Calculated properties

nickel selenide (space group R-3m), two-dimensional crystal, thickness 1 layer by OFR2 → theoretical energy gap 0.00 eV
Au2In intermetallic, (101)-oriented film, ≈9 Å thick, In → Sn substitution at the outermost In sites by DFT (r2SCAN) → theoretical energy gap 0.00 eV
Ba2Pd6SiAs(10-10) (space group R-3m), 7.7-Å-thick slab by hybrid DFT (HSE06) → theoretical energy gap 0.24 eV
cubic barium fluoride(110) (space group Fm-3m), 10.9-Å-thick slab by PBEsol+D3 (remark: doubtful: the pseudopotential, basis or grid may have caused an error) → theoretical energy gap 6.37 eV; vs expt.: bulk BaF2 (Fm-3m): band gap 10.6 eV
scandium titanium silicide (ScTiSi), (001)-oriented film, thickness t ≈ 7 Å (ordered-cell indices) by HSEsol → theoretical energy gap 0.00 eV
VPt2Ni (space group F222) by HISS → theoretical energy gap 0.00 eV
SrCu2In5 intermetallic (space group C2/m), (001) slab, 4.0-Å-thick slab by hybrid DFT (HSE06) → theoretical energy gap 0.00 eV
La2ZnIn intermetallic (space group P4/mmm), (110) slab, 10.6-Å-thick slab by DFT (PBEsol) → theoretical energy gap 0.00 eV
RbC (space group Pnma), (010) surface, 11.7 Å film by HISS+SOC → theoretical energy gap 3.65 eV
potassium magnesium hydride (K2MgH4) (space group I4/mmm), (001) slab, 13.4-Å-thick slab by HSE12s → theoretical energy gap 3.55 eV
RhNi3Si2 (space group Pmc21), (010) surface, 6.9 Å film by r2SCAN+rVV10 → theoretical energy gap 0.00 eV
magnesium scandium nitride (MgSc2N) (space group P6_3/mmc), (10-10) slab, 11.1-Å-thick slab by hybrid DFT (HSE06) → theoretical energy gap 0.00 eV
ordered Cs1.5Rb1.5Bi (space group P3m1) by hybrid DFT (HSE06) (remark: doubtful) → theoretical energy gap 0.35 eV
FrAuI2Cl (space group I4/mmm) by DFT (r2SCAN) → theoretical energy gap 0.77 eV
TiRuCoGe (space group F-43m) by HISS → theoretical energy gap 0.00 eV
Sc5Al3 (space group P4/mmm), (110) surface, 6.6 Å film by hybrid DFT (HSE06) → theoretical energy gap 0.00 eV
silver palladium oxide (Ag2PdO2) (space group C2/m), (110) slab, 5.6-Å-thick slab by hybrid DFT (HSE06) → theoretical energy gap 1.13 eV
SmSeO3Cl (space group Pnma), (010) surface, 3.6 Å film by HISS → theoretical energy gap 4.49 eV
Pt4Au intermetallic (space group I4/m) by DFT (PBEsol) → theoretical energy gap 0.00 eV
ordered InP0.4As0.6(100) (space group C2), 4.7-Å-thick slab by hybrid DFT (HSE06) → theoretical energy gap 0.83 eV; vs expt.: InP0.4As0.6 (alloy, F-43m): band gap 0.79 eV (film, 77 K, photoluminescence)
cesium gold germanide (Cs3AuGe4) (space group Pmmn), (100) slab, 17.8-Å-thick slab by HISS → theoretical energy gap 0.84 eV
iron telluride (Fe2Te) (space group P-3m1) by r2SCAN+rVV10 → theoretical energy gap 0.00 eV
BaDy2NiO5 (space group Immm), (100) surface, 7.5 Å film by DFT (PBEsol) → theoretical energy gap 0.00 eV
Pt4Pd4Bi intermetallic (space group I4/mmm), (100) slab, 12.7-Å-thick slab by hybrid DFT (HSE06) → theoretical energy gap 0.00 eV